Computed values

Measurements on SiO2 (P42/mnm) find an optical gap of 8.75 eV (single crystal, 290 K, optical absorption threshold). SiO2 [P21/c] was studied in r2SCAN meta-GGA, where its calculated minimum vertical band gap equals 6.455 eV. Within PBEsol+SOC, rambergite (manganese(II) sulfide) (at 4.5 gigapascals) (remark: not the ground state) is found to have a net magnetization of 2.3 μB per atom. Ag2B2S3Se [P1] (P1 order with 42% unlike pairs) was studied in PET-OMat-S+D3(BJ) (machine-learned potential), where its aggregate shear-wave velocity V_S equals 2.228 km/s and its Debye temperature (elastic) equals 294.4 K. Within PBEsol+SOC, intermetallic Co2Ag3Al3 [P4/mmm] (at 5 gigapascals) is found to have a density of states within about 0.2 eV of the Fermi energy of 0.467 states/eV per atom, a largest on-site spin moment of 0.448 μ_B and a largest orbital moment magnitude on any atom of 0.023 μ_B. Within rVV10, C3H12AlN [R3m] (remark: doubtful) is found to have an effective mass of electrons of 1.76 m_e. Pu4SeS3 [Pm-3m] (+2.4% biaxial strain in the (001) plane, other dimensions held) was studied in PBEsol+SOC, where its calculated E_gap equals 0.0 eV. In the lab, FePd3 (Cu3Au type, Pm-3m) shows a saturation moment per atom of 1.06 μB (300 K). Within r2SCAN meta-GGA, L12 FePd3 [Pm-3m] (spins alternating (001) planes) is found to have a net magnetization of 0.0 μB per atom. When Mg0.25Zn0.75O (alloy, wurtzite, P63mc) is measured, the band gap is 3.8 eV (film, 300 K, optical absorption). magnesium zinc oxide (MgZn3O4) [Pmc2_1] (sheared by +1.5% between the [010] and [001] axes) was studied in HSE06 hybrid DFT, where its calculated E_gap equals 3.0 eV. Within MACE-MPA-0 (machine-learned potential), Ba2SrAl2SnS9 [P-3m1] is found to have an atomic volume of 23 Å^3/atom. cadmium mercury zinc sulfide (Cd2Hg3ZnS6) [Cm] (at 4 gigapascals) was studied in HSE06 hybrid DFT, where its calculated minimum vertical band gap equals 1.380 eV. intermetallic Mg4RuCu3 [P4/mmm] was studied in PET-OMat-S (machine-learned potential), where its atomic volume equals 16 Å^3/atom. Within r2SCAN meta-GGA, GaNbO4 [P2/c] (remark: doubtful) is found to have a hole conductivity effective mass (directional harmonic mean) of 2.133 m_e. barium scandium oxide (Ba3ScO) [Pm-3m] was studied in WC, where its minimum optical phonon frequency ω_min at the Γ point (imaginary modes negative) equals 54.53 cm-1. Within r2SCAN meta-GGA, intermetallic Rh2CoPtAl4 [R-3m] is found to have a net magnetization of 0.2 μB per atom. Within PET-OMat-S (machine-learned potential), cesium rubidium potassium antimonide (Cs4RbKSb2) [P-62m] is found to have a minimum optical phonon frequency ω_min at the Γ point (imaginary modes negative) of 28.12 cm-1. Cd3PCl3 [Pm] (in the Cd3AsCl3 lattice) was studied in HSE06 hybrid DFT, where its Debye temperature (elastic) equals 164.1 K. Within LAK, magnesium tin selenide (Mg2SnSe4) [Fd-3m] is found to have an effective mass of electrons of 0.07 m_e. Within DFT (PBEsol), chromium nickel telluride (CrNi2Te4) [C2/m] is found to have a density of 8.004 g/cm3, a mean distance to the closest neighbouring atom of 2.574 Å, a lattice parameter a of 12.62 Å, a b lattice parameter of 3.878 Å, a c-axis length of 6.677 Å and a conventional unit cell angle β of 120.3 °. GaSiSbN4 [R3] was studied in MS2 (remark: doubtful: it includes the strain energy of another functional's geometry), where its formation energy equals 0.1 eV per atom. intermetallic Ta5Cr2 [R-3m] (biaxial ε_∥ = -1.5%, (0001) plane) was studied in r2SCAN meta-GGA, where its density of states within about 0.2 eV of the Fermi energy equals 1.063 states/eV per atom, its total energy per atom referenced to zero strain equals 7.646 meV per atom and its average in-plane stress (σ_xx + σ_yy)/2 (tensile > 0) equals -4.728 GPa. In3Sb2As [I4/mmm] was studied in PET-OMat-S (machine-learned potential), where its atomic volume equals 27 Å^3/atom. Within HISS, C10H24Cu2N4O8 [P-1] (at 2 gigapascals) (remark: not the ground state) is found to have a net magnetization of 0.0 μB per atom. Within MACE-MPA-0 (machine-learned potential), barium iridium oxide (Ba3IrO6) [C2/m] (biaxial ε_∥ = +2.4%, (010) plane) is found to have a total energy per atom referenced to zero strain of 6.661 meV per atom and an average in-plane stress (σ_xx + σ_yy)/2 (tensile > 0) of 2.439 GPa. TaTiV2Pd12 [I4/mmm] was studied in DFT (PBEsol), where its calculated E_gap equals 0.0 eV.